DFT results

Within SevenNet-0 (machine-learned potential), AsVO4 (Cmcm) is found to have an incompressibility of 78 GPa. a (11-20)-oriented thallium indium disulfide-II surface (thickness t = 7.7 Å) was studied in PET-MAD-S 1.6 (machine-learned potential), where its E_surf equals 0.3 J/m². Neutral interstitial In in In4PAs3 (Pmm2) (supercell size: 32 atoms) was studied in LDA, where its largest atomic shift in the host crystal equals 0.295 Å. Within PBEsol, ferroelectric LiTaO3 (R3c) is found to have a calculated lowest direct bandgap of 3.818 eV. When it is measured, the smallest direct gap is 4.9 eV (298 K). Within SevenNet-0 (machine-learned potential), In3Al2PAs4 (R3m) is found to have a formation energy from the elements of -0.3 eV/atom. Within PBE0@PBE, a sheet of MoSSe (P-3m1) (1 layer) is found to have a calculated band gap of 2.8 eV. As measured, MoSSe (P3m1) has an optical gap of 1.78 eV (film, 1 layer, 0 K, photoluminescence of the neutral exciton). Within r2SCAN, a (010)-oriented Hg3O2Cl2 surface (P2_1/c) (thickness t = 10.6 Å) (remark: doubtful: the cells may differ in a second way, such as a distortion that only some of them made, so their differences needn't come from the stated change) is found to have a conduction band minimum below the vacuum level of 5.2 eV. Within r2SCAN, spinel Rh2MgO4 is found to have a calculated band gap of 1.5 eV. Within r²SCAN+rVV10, a (001)-oriented rock-salt yttrium monosulfide surface (Fm-3m) (thickness t = 16.6 Å) is found to have a density of states within about 0.2 eV of the Fermi energy of 0.389 states/eV per atom. a (11-20)-oriented GaInPSb surface (R3m) (thickness t = 4.3 Å) was studied in PET-OMAD-S (machine-learned potential), where its E_surf equals 0.4 J/m². face-centered cubic iridium was studied in LDA, where its density of states within about 0.4 eV of the Fermi energy equals 0.945 states/eV per atom. Within r2SCAN, the neutral Ba vacancy in HgBa (Pm-3m) (supercell size: 32 atoms) is found to have a mean outward displacement of first-shell atoms from the defect site of 0.149 Å and a largest atomic shift in the host crystal of 0.185 Å. Within PBEsol, a substitutional Mg impurity at the Co site in double perovskite WCoBa2O6 (1 out of 4) is found to have a substitution energy of -4.5 eV. A neutral Pt vacancy (10-fold site) in NbPt2Si3 (Pmc21) (24-atom cell, from the pure elements) was studied in r2SCAN, where its defect formation energy equals 2.6 eV. Within PBEsol, a (010)-oriented Ga4P2AsSb surface (Cm) (thickness t = 8.0 Å) is found to have an average nearest-neighbor distance of 2.387 Å, a film thickness measured between the outermost atomic centers of 7.010 Å and a min. internuclear distance of 2.322 Å. A two-dimensional crystal of Sb2TaNbS8 was studied in PBEsol, where its vacuum work function equals 5.6 eV. The neutral Sb vacancy in pyrite-type platinum diantimonide (Pt-rich limit, 24-atom supercell) was studied in MACE-MPA-0 (machine-learned potential), where its defect formation energy equals 1.7 eV. zinc-blende AlAs (F-43m) was studied in GW (G0W0@PBE), where its calculated band gap equals 2.0 eV. In the lab, it shows a band gap of 2.16 eV (298 K). Within PBEsol, Cd6Te4SSe (Cm) is found to have a directional harmonic mean hole mass ⟨1/m_h*⟩⁻¹ of 0.159 m0 and a Cd6S5Se–Cd6Te5Se mixing energy (Cm endmembers as reference) of 10.82 meV atom⁻¹. Within r2SCAN, the neutral S vacancy (site 3 of 3) in Zn3CdS3Se (Cm) (biaxially strained by +1.6% in the (001) plane (ordered-cell indices), supercell of 32 atoms, chemical potentials of the pure elements) is found to have a defect formation energy of 3.6 eV. A substitutional Sn impurity at the Ga site (site 2 of 4) in AlGa2Sb3 (Pm) (1 out of 8) was studied in PBEsol+D3, where its calculated E_LUMO − E_HOMO equals 0.000 eV. PtTi2Ba4O10 (Cmce) was studied in r2SCAN (remark: doubtful: it includes the strain energy of another functional's geometry), where its formation energy from the elements equals -2.9 eV/atom. Within PBE, the (100) surface of InPb4Te5 (I4/mmm) (9.0 Å film) (remark: doubtful: it includes the strain energy of another functional's geometry) is found to have an E_surf of 0.2 J/m². Within PBE+rVV10L, CdSbS2Br (C2/m) is found to have a calculated widest DOS gap near the Fermi level E_F of 1.598 eV and a calculated E_LUMO − E_HOMO of 1.598 eV. a (100)-oriented Ga3Co surface (P4_2/mnm) (thickness t = 12.5 Å) was studied in LDA, where its density of states within about 0.2 eV of the Fermi energy equals 0.550 states/eV per atom. LiCuAl10O16 (P2/m) was studied in PBE+D3(BJ) (remark: doubtful: it includes the strain energy of another functional's geometry), where its formation energy from the elements equals -2.8 eV/atom. Within PBE, the (110) surface of HfZr2N3 (I4/mmm) (4.6 Å film) is found to have a vacuum work function of 2.7 eV. a (100)-oriented magnesium antimonate surface (P4_2/mnm) (thickness t = 9.4 Å) was studied in HSEsol, where its calculated lowest direct bandgap equals 3.363 eV. As measured, bulk MgSb2O6 (P42/mnm) has an optical gap of 4.3 eV (powder, optical). Within PBEsol, orthorhombic PtSi (Pnma) is found to have a volume of 15 Å³/atom. As measured, it has a volume of 14.95 Å³/atom (diffraction). The (110) surface of chalcopyrite MgSiN2 (I-42d) (4.9 Å film) was studied in PBE+D3(BJ) (remark: doubtful: it includes the strain energy of another functional's geometry), where its E_surf equals 2.5 J/m². Within PBE, a substitutional S impurity at the N site (site 2 of 4) in WMoN2 (P3m1) (1 out of 16) is found to have a substitution energy of 2.0 eV. Within r²SCAN+D3(BJ)-ATM, a (010)-oriented AlIn4P3Sb2 surface (Cm) (thickness t = 8.5 Å) is found to have an ionization potential (IP) of 5.2 eV.